First-principles data

| crystal | space group | system | functional | result | measured |
|---|---|---|---|---|---|
| H$_{4}$CoO$_{2}$Cl$_{2}$ | C2/m | - | HSE03 | net spin moment 0.33 μ_B/atom | saturation moment per atom = 0.3333 μB (in a saturating field, 4 K, magnetization) |
| Cu$_{5}$Ni$_{3}$ | P2/m | (010) in-plane biaxial strain of -1.5% | EAM (force field) | volume per atom 11.4 Å^3/atom | - |
| VNbCrN$_{3}$ | P$\bar{6}$ | - | DFT-PBE | average DOS within approximately ±0.4 eV of the Fermi level 0.384 states/eV per atom; spin polarisation in the vicinity of the Fermi level 51.73 %; largest local spin magnetic moment μ$_{spin}$ 1.471 Bohr magnetons | - |
| TiO$_{2}$ | P3$_{1}$21 | - | DFT-PBE | volume per atom 20.1 Å^3/atom | TiO2 (P42/mnm): volume = 10.39 Å³/atom (300 K, diffraction) |